Computed values

[r2SCAN] Ca6ZrO8 in Fm-3m: volume = 14.5 Å³ per atom
[r2SCAN] Sc2ZrS5 in C2/m: volume = 22.6 Å³ per atom
[r2SCAN] Cs2BaW2O8 in C2/c: volume = 20.1 Å³ per atom
[r2SCAN+rVV10] AuAsTe in C2/c: volume = 24.9 Å³ per atom
[r2SCAN] BaCd2P2 in P-3m1: volume = 25.7 Å³ per atom
[r2SCAN] Cs2Rb2KTlCd2Ga2Se8 in P2_1: volume = 33.2 Å³ per atom
[r2SCAN] PtSbAs in P2_13: volume = 20.4 Å³ per atom
[r2SCAN] MgAs4 in P2_1/c: volume = 23.4 Å³ per atom; vs measured: MgAs4 (P41212): volume = 22.91 Å³/atom (diffraction)
[r2SCANh] tri-alpha-PbO2-type ZnTa2O6: volume = 11.2 Å³ per atom; vs measured: volume = 11.32 Å³/atom (diffraction)
[r2SCAN] LiCu12Al16 in I-43m: volume = 13.6 Å³ per atom
[r2SCAN] PmCu2BS4 in Ama2: volume = 16.9 Å³ per atom
[r2SCAN] SrCaTa4Si8O28 in P1: volume = 14.1 Å³ per atom
[r2SCAN] Tl2WO4 in Pnma: volume = 20.4 Å³ per atom
[r2SCAN] Nb2MoSe in P42/nbc: volume = 16.7 Å³ per atom
[r2SCAN+rVV10] Ba2HgTaO6 in Fm-3m: volume = 14.8 Å³ per atom
[r2SCAN] Pt3Si2 in R-3c: volume = 15.5 Å³ per atom
[r2SCAN+U] TlFeO2 in R3m: volume = 13.6 Å³ per atom
[r2SCAN] Zr3O3N2 in Cmcm: volume = 14.3 Å³ per atom
[r2SCAN+U] Mn2PtO6 in Pnnm: volume = 9.8 Å³ per atom
[HSE06+D3] CuMgAuSiTe4 in I-4: volume = 27.6 Å³ per atom
[r2SCAN+rVV10] SrSe3 in Pca2_1: volume = 28.4 Å³ per atom
[r2SCAN+U] CsNiO2 in Cmce: volume = 18.9 Å³ per atom
[r2SCAN] ScTi3 in P63/mmc: volume = 18.9 Å³ per atom
[HSEsol] BiInO3 in Pnma: volume = 13.3 Å³ per atom; vs measured: volume = 13.99 Å³/atom (diffraction)